[LDA] body-centered cubic Sr: volume = 48.1 Å3/atom [experiment: Sr (Fm-3m): volume = 56.32 Å³/atom (diffraction)]
[GFN1-xTB (tight binding)] bcc Sn (space group Im-3m): volume = 19.7 Å3/atom [experiment: Sn (I41/amd): volume = 27.05 Å³/atom (diffraction)]
[PBE+D3] CuAu-ordered GaInSb₂ (space group P-4m2, No. 115): volume = 32.2 Å3/atom
[revPBE+D3(BJ)] 2H-SnS₂, +2% uniaxial strain along [1-100]: volume = 21.8 Å3/atom
[PET-MAD-S 1.6 (machine-learned potential)] Mg2TlAlBr8 (space group Cmmm): volume = 29.6 Å3/atom
[PBEsol] PdCoGeSi (space group P4mm, No. 99): volume = 13.2 Å3/atom
[PBEsol] GaMn₃ (space group Pm-3n, No. 223): volume = 11.2 Å3/atom
[PET-OMat-S (machine-learned potential)] C15 Co₂Ti: volume = 12.2 Å3/atom [experiment: volume = 12.55 Å³/atom (diffraction)]